Ca2NiN2 (space group C2/m), +1% uniaxial strain along [010], other dimensions held by HSE06 (remark: doubtful) → computed smallest direct gap 0.678 eV
SiBr4 (space group I-43m), at 0.5 GPa by TASK → computed smallest direct gap 5.747 eV
chalcopyrite CdSnP2 (space group I-42d), +1.8% shear strain between [110] and [001] by GGA-PBEsol → computed smallest direct gap 0.334 eV; vs measured: unstrained CdSnP2 (I-42d): band gap 1.2 eV
CSe2 (space group Pbcn) by DD-r2SCANH → computed smallest direct gap 4.298 eV
Sr4Bi2O (space group I4/mmm) by HSE06 → computed smallest direct gap 1.643 eV
SrCaHf2O6 (space group P4/mmm), on the lattice of SrPbHf2O6 by PBE0@PBE → computed smallest direct gap 6.603 eV
C10H20MgO12 (space group P-1), at 1 GPa by HSE06+D3(BJ) → computed smallest direct gap 4.214 eV, directional harmonic mean hole mass ⟨1/m_h*⟩⁻¹ 3.728 mₑ
Au2Ga2S3Te (space group C2) by DD-RSH-CAM → computed smallest direct gap 1.847 eV
Ag2ZnGa2S5 (space group Cm), -1% biaxial strain in the (001) plane by PBEsol+D3(BJ) → computed smallest direct gap 0.505 eV
CsVCl6 (space group F-43m) by HSE06 → computed smallest direct gap 2.165 eV, relative energy E_rel (reference: R-3m structure) -11.04 meV per atom
CaO (space group Pm-3m), at 4 GPa by rSCAN → computed smallest direct gap 3.643 eV; vs measured: CaO (NaCl type, Fm-3m) at ambient pressure: smallest direct gap 6.88 eV (single crystal, 2 K, direct gap at X point)
SnSe (space group P21/m) by vdW-DF-C09 → computed smallest direct gap 0.656 eV; vs measured: SnSe (orthorhombic (GeS-type, Pnma)): smallest direct gap 1.07 eV (single crystal, 20 K, photoreflectance)
Sc3InGaN5 (space group Imm2), -4.5% biaxial strain in the (001) plane by r²SCAN → computed smallest direct gap 1.062 eV
C4H12Ag2N4O8Pt (space group P2_1/c), at 1 GPa by DD-RSH-CAM → computed smallest direct gap 5.008 eV
CsLaSTe (space group R3m), -2.4% biaxial strain in the (0001) plane by HSE06 → computed smallest direct gap 2.621 eV, strain energy per atom 9.308 meV per atom, mean in-plane normal stress in the tension-positive convention -1.673 GPa
TlAlPAs (space group Cm) by evGW0@r2SCAN → computed smallest direct gap 0.895 eV
YCuTe2 (space group C2/m) by LDA → computed smallest direct gap 0.560 eV
Cd2SnGeP2Sb2 (space group C2), on the lattice of Cd2SnGeP2As2 by HSE06 → computed smallest direct gap 0.822 eV
Cd3Be2Te5 (space group Imm2) by GGA-PBEsol → computed smallest direct gap 1.345 eV
PtS2Cl6 (space group P-1) by r2SCAN+rVV10 → computed smallest direct gap 2.060 eV
SrO (space group P6_3/mmc), -2% biaxial strain in the (11-20) plane by LDA → computed smallest direct gap 3.129 eV; vs measured: unstrained SrO (NaCl structure, Fm-3m): smallest direct gap 5.79 eV (2 K, at X)
CaCdZnSe3 (space group Imm2) by HSE06 → computed smallest direct gap 2.390 eV
Pb2SnS3 (space group Pmmn) by sX-LDA → computed smallest direct gap 0.875 eV
C10Br8N2 (space group P2_1/c), at 1 GPa by r2SCAN+D3(BJ)-ATM → computed smallest direct gap 2.561 eV
KCl3 (space group R-3m) by HSE06 → computed smallest direct gap 4.239 eV
Sr5TaSb3O15 (space group P3m1) by mBJ → computed smallest direct gap 2.549 eV
SnPb4S2Te3 (space group I4mm), +1.6% biaxial strain in the (001) plane, other dimensions held by HSE06 → computed smallest direct gap 0.454 eV, strain energy per atom 5.588 meV per atom, mean in-plane normal stress in the tension-positive convention 1.750 GPa
Mg3STe2 (space group Imm2) by HSE06 → computed smallest direct gap 2.954 eV
Al3GaBP5 (space group Cm), -2% uniaxial strain along [001] by HSE06 → computed smallest direct gap 1.748 eV, strain energy per atom 2.805 meV per atom, longitudinal stress in uniaxial tension (+) or compression (−) -2.371 GPa
TiPt2Se6 (space group C2/m), on the lattice of ZrPt2Se6 by LDA → computed smallest direct gap 0.286 eV
Cu2HgTiSeTe3 (space group Cm) by r²SCAN (remark: doubtful: the gap is so narrow that the bands may be crossed or inverted) → computed smallest direct gap 0.318 eV
CaPb4S5 (space group I4/m) by r²SCAN → computed smallest direct gap 1.452 eV